Calculated properties

crystal	symmetry	system	functional	remark	result	experiment
intermetallic Sc₂Rh₄GaAl	P4/mmm, No. 123	-	hybrid DFT (HSE06)	-	energy of formation -1.3 eV per atom	-
intermetallic Ta₂Nb₂Ru₅	Immm, No. 71	-	DFT (r2SCAN)	-	energy of formation -0.2 eV per atom	-
Mg₂CuAlTe₄ (magnesium copper aluminum telluride)	I-42m, No. 121	-	DFT (r2SCAN)	-	hole mass (harmonic mean over directions) 0.562 m_e; shear modulus (Hill average) 18.16 GPa; Young's modulus (Hill average) 48.03 GPa; elastic constant C11 59.27 GPa; elastic constant C12 36.87 GPa	-
intermetallic V₄CuNi₃	Fmm2, No. 42	-	DFT (r2SCAN)	-	lattice constant a 4.949 Å; lattice constant b 8.351 Å; lattice constant c 9.141 Å; density 7.795 g/cm³; mean distance to the nearest neighbour 2.469 Å; shortest distance from Cu to its first shell of neighbours 2.475 Å	-
CGeO₄	I-4, No. 82	-	DFT (PBEsol)	-	onset of strong absorption (10 per μm) 5.374 eV; reflectance at 589 nm 8.953 %; refractive index at 589 nm 1.854; extinction coefficient at 589 nm 0.000; lowest optical phonon at the zone centre (negative if imaginary) 196.7 cm⁻¹; mean electronic relative permittivity 3.110	-
Y₂S₃ (yttrium sulfide)	P-3m1, No. 164	-	DFT (PBEsol)	-	shear modulus (Hill average) 18.23 GPa; Young's modulus (Hill average) 50.46 GPa; elastic constant C11 100.2 GPa; elastic constant C12 67.48 GPa; elastic constant C13 59.73 GPa	-
LiGa3	Pm-3m	-	DFT (PBEsol)	-	density of states within about 0.4 eV of the Fermi level 0.305 states/eV per atom; highest zone-centre vibration of the computed cell 317.4 cm⁻¹	-
intermetallic RuCoNi₂	Imm2, No. 44	-0.75% strain applied along the [001] axis	PBEsol+DMFT	-	largest lasting moment of a d shell in the paramagnet 0.773 μB; largest instantaneous moment of a d shell 1.622 μB; mass enhancement of the quasiparticles 1.945	-
Pd2AgGe	P4/mmm	-	DFT (PBEsol)	-	energy of formation -0.2 eV per atom	-
rhombohedral AlBiO₃	R3c, No. 161	+2% (10-10) biaxial strain, out-of-plane dimension fixed	DFT (PBEsol)	doubtful: two programs disagree under PBEsol	energy relative to the unstrained cell 7.620 meV/atom	-
intermetallic Ta₅VCr₂	I4/mmm, No. 139	+1.5% (110) biaxial strain	DFT (r2SCAN)	-	lattice constant a 4.423 Å; lattice constant c 13.11 Å; density 13.73 g/cm³; mean distance to the nearest neighbour 2.717 Å; shortest distance from Ta to its first shell of neighbours 2.683 Å; longest distance from Ta to its first shell of neighbours 3.501 Å	-
PbBr₂ (lead bromide)	R-3m, No. 166	-	MS1	-	mean electron mass 0.46 electron masses	-
CO₂	P4₂/mnm, No. 136	P41212 starting geometry	r2SCAN+D3(BJ)-ATM	-	energy relative to the P42/mnm structure 0.00 meV/atom	-
intermetallic PdSn₆	P4/mmm, No. 123	-	hybrid DFT (HSE06)	-	lowest optical phonon at the zone centre (negative if imaginary) -28.62 cm⁻¹	-
C9H8INO2S	P-1	-	r2SCAN+D3(BJ)	-	volume 12 Å³ per atom	volume 12.69 Å³/atom (298 K, diffraction)
AsOF	P21	-	HSE12	-	theoretical smallest direct gap 6.048 eV	-